Th$_{3}$Se$_{3}$H$_{3}$IBr$_{2}$ (#8)
functional: HSE06+D3(BJ)
atomic volume: 23.5 Å3/atom

LiH$_{2}$I (#11)
functional: DD-r2SCANH
computed bandgap energy: 7.21 eV

Ti$_{3}$La$_{4}$O$_{12}$ (#148), under biaxial strain of -1.2% in the (11$\bar{2}$0) plane
functional: r2SCAN+rVV10+SOC
atomic volume: 12.0 Å3/atom
measured: unstrained Ti3La4O12 (R-3): volume = 12.33 Å³/atom (diffraction)

MoSiSb (P4/nmm)
functional: mBEEF
atomic volume: 17.0 Å3/atom

CdNaKSe$_{2}$ (#119)
functional: DFT-LDA
remark: doubtful
average high-frequency dielectric constant: 5.871
n$_{avg}$ (long-wavelength limit, mean over directions): 2.423

NbHfC$_{2}$ (#160), lattice fixed to that of TiNbC$_{2}$
functional: DFT (PBEsol)
average DOS within approximately ±0.2 eV of the Fermi level: 0.434 states/eV per atom
⟨v$_{F}$⟩: 3.371 10⁵ m/s

AgCu$_{3}$Nb$_{6}$ (#38), under biaxial strain of -1.5% in the (010) plane
functional: r2SCAN meta-GGA
atomic volume: 15.9 Å3/atom

ordered Sn$_{0.5}$Ge$_{1.5}$SiN$_{4}$ (#166)
functional: MS0
computed direct gap E$_{g}$,dir: 1.802 eV

BiIn$_{2}$SbSe$_{4}$ (#10)
functional: r2SCAN meta-GGA
length of lattice vector a: 7.344 Å
cell length b: 4.238 Å
cell parameter along the c axis: 7.557 Å
crystal density: 6.535 g/cm³
avg. NN distance r$_{NN}$: 2.986 Å
β (conventional cell): 108.8 deg

GaHgCdCsSe$_{4}$ (#5)
functional: DFT (PBEsol)
remark: doubtful: the cell and its end members may not have kept one structure
mixing energy relative to CsHg$_{2}$GaSe$_{4}$ and CsCd$_{2}$GaSe$_{4}$ in the I222 structure: 7.740 meV per atom

AlTi$_{2}$C (#166), under biaxial strain of -0.5% in the (11$\bar{2}$0) plane
functional: PET-OMat-S (machine-learned potential)
ΔE vs. the undeformed cell: 0.671 meV per atom
mean in-plane normal stress in the tension-positive convention: -1.538 GPa

Ta2NbMo3 (P4/mmm)
functional: r2SCAN meta-GGA
length of lattice vector a: 3.216 Å
cell parameter along the c axis: 9.650 Å
crystal density: 12.36 g/cm³
avg. NN distance r$_{NN}$: 2.784 Å

Ba$_{2}$RuGaO$_{6}$ (Fm$\bar{3}$m, cubic)
functional: DFT (PBEsol)
remark: not the ground state
isotropic shear modulus μ (Hill approximation): 89.12 GPa
VRH-averaged elastic modulus E: 226.8 GPa
elastic stiffness coefficient c$_{11}$: 257.3 GPa
elastic stiffness coefficient c$_{12}$: 120.5 GPa
elastic stiffness coefficient c$_{44}$: 106.4 GPa
highest spin magnetic moment among all atomic sites: 1.555 μ_B

Ga$_{4}$GeSb$_{2}$Se (#121)
functional: HSE06 hybrid DFT
formation enthalpy: -0.27 eV atom⁻¹

BaSb$_{2}$O$_{6}$ (#12)
functional: DFT-LDA
remark: doubtful
reciprocal of the direction-averaged inverse hole effective mass: 2.379 m₀

AuNb$_{3}$ (#123)
functional: r2SCAN meta-GGA
bulk modulus: 183 GPa